Computed values

Formula, Space group, Case, Method, Remark, Result, experimental value
15R-ZnS, R3m, -1% biaxial strain in the (0001) plane, PBE, -, hole effective mass mh* harmonically averaged over directions 0.422 m₀; energy difference ΔE with respect to the unstrained lattice 2.087 meV/atom; ⟨σ∥⟩ (tension positive) -1.494 GPa, unstrained ZnS (phase not stated): hole mass 0.59 m_e
magnesium zinc oxide (MgZn6O7), C2/m, -, PBE, -, D_calc 6.222 g/cc; average nearest-neighbor distance 2.148 angstrom; unit-cell parameter a 10.13 angstrom; unit-cell edge length b 3.057 angstrom; lattice parameter c 9.161 angstrom; lattice parameter β (conventional cell) 95.75 degrees, -
zirconium sulfide (ZrS2), I4_1/amd, -, r²SCAN, -, ΔEf -1.71 eV per atom, "ZrS2 (hexagonal, P-3m1): formation enthalpy -1.995 eV/atom (298 K)"
ordered Cd0.375Zn0.625O, Pm, -, PBE, -, calculated smallest direct gap 0.211 eV, -
antifluorite K2PtBr6, -, +1.2% [110]/[001] shear strain, PBE, doubtful, hole effective mass mh* harmonically averaged over directions 1.222 m₀, -
zinc cadmium tungsten oxide (ZnCdW2O8), P2, -0.8% axial strain in the [100] direction, r²SCAN, doubtful, hole effective mass mh* harmonically averaged over directions 1.115 m₀, -
Cd5S2Se2Te, I-4m2, -, mBJ, doubtful, hole effective mass mh* harmonically averaged over directions 0.532 m₀, -
tantalum niobium nitride (TaNb2N3), P-6m2, "+2.25% (0001) biaxial strain, out-of-plane dimension fixed", PET-OMat-S (machine-learned potential), -, energy difference ΔE with respect to the unstrained lattice 25.70 meV/atom; ⟨σ∥⟩ (tension positive) 15.60 GPa, -
mercury zinc sulfide (HgZn2S3), P6_3mc, -, MACE-MPA-0 (machine-learned potential), -, C44 19.21 GPa, -
copper gallium selenide (CuGaSe2), Pmn2_1, under biaxial strain of -1% in the (100) plane, PBEsol, -, density of states within about 0.2 eV of the Fermi energy 0.043 states/eV per atom; energy difference ΔE with respect to the unstrained lattice 1.455 meV/atom; ⟨σ∥⟩ (tension positive) -1.063 GPa, -
barium vanadium niobium oxide (Ba2VNbO6), P4/mmm, +0.75% axial strain in the [001] direction, PBEsol, -, unit-cell parameter a 4.012 angstrom; lattice parameter c 8.088 angstrom; D_calc 6.564 g/cc; average nearest-neighbor distance 2.156 angstrom; minimum first-shell distance around V 2.006 angstrom; longest V bond length in the first coordination shell 2.045 angstrom, -
yttrium scandium indium nitride (YScInN3), P3m1, -, PET-OMAD-S+D3(BJ) (machine-learned potential), -, volume 12.3 A^3/atom, -
Ni-Cu-Sn compound Ni3Cu3Sn2, P-6m2, +3% [11-20]/[1-100] shear strain, PET-OMAD-S (machine-learned potential), -, energy difference ΔE with respect to the unstrained lattice 1.604 meV/atom; τ 1.385 GPa, -
ErMn2In2Al8, Cmcm, -, PBE, -, ΔEf -0.14 eV per atom, -
zinc-blende GaP, F-43m, -, PBEsol+D3, without LO-TO splitting, top zone-centre optical mode 368 cm^-1, "highest zone-centre phonon 367 cm⁻¹ (zinc blende, Raman spectroscopy)"
SrCaSn2O6, I-42m, -, HSE06, -, calculated smallest direct gap 3.319 eV, -
Ni-Pd compound Ni3Pd, Pm-3m, with the lattice vectors of PdPt3, PBEsol, -, bulk modulus B 40 GPa, -
InBN2, P-6m2, -, rev-vdW-DF2, -, D_calc 4.406 g/cc; average nearest-neighbor distance 1.879 angstrom; unit-cell parameter a 3.254 angstrom; mean distance d_avg of the 3 nearest atoms from the In site 1.879 angstrom, -
strontium calcium ruthenium oxide (SrCaRuO4), I4mm, -, PBE, -, electronic density of states at the Fermi level N(EF) 0.493 states/eV per atom; degree of spin polarisation around EF 14.86 %; largest local spin magnetic moment μ_spin 0.185 μB, -
sodium copper palladium fluoride (Na4CuPdF8), P-1, under biaxial strain of +2.4% in the (001) plane, HSE06, -, calculated bandgap 3.58 eV, -
scandium nitride (ScN), P6_3/mmc, starting prototype: NiAs, MACE-MPA-0 (machine-learned potential), -, θD^el 753.5 K, ScN (Fm-3m): Debye temperature 721 K
aluminum tantalum niobium oxide (Al2TaNbO8), P2, -, MACE-MPA-0 (machine-learned potential), -, GH 85.86 GPa; VRH Young's modulus 224.3 GPa; Poisson's ratio (Voigt–Reuss–Hill average) 0.306; longitudinal acoustic velocity (polycrystalline average) 7.123 km s⁻¹; polycrystalline transverse sound velocity 3.765 km s⁻¹; θD^el 573.8 K, -
Ta2MoCo9, R-3m, -, PET-OMat-S (machine-learned potential), -, ΔEf -0.18 eV per atom, -
NiCu5, C2/m, -1% biaxial strain in the (001) plane, TPSS, -, calculated bandgap 0.00 eV, -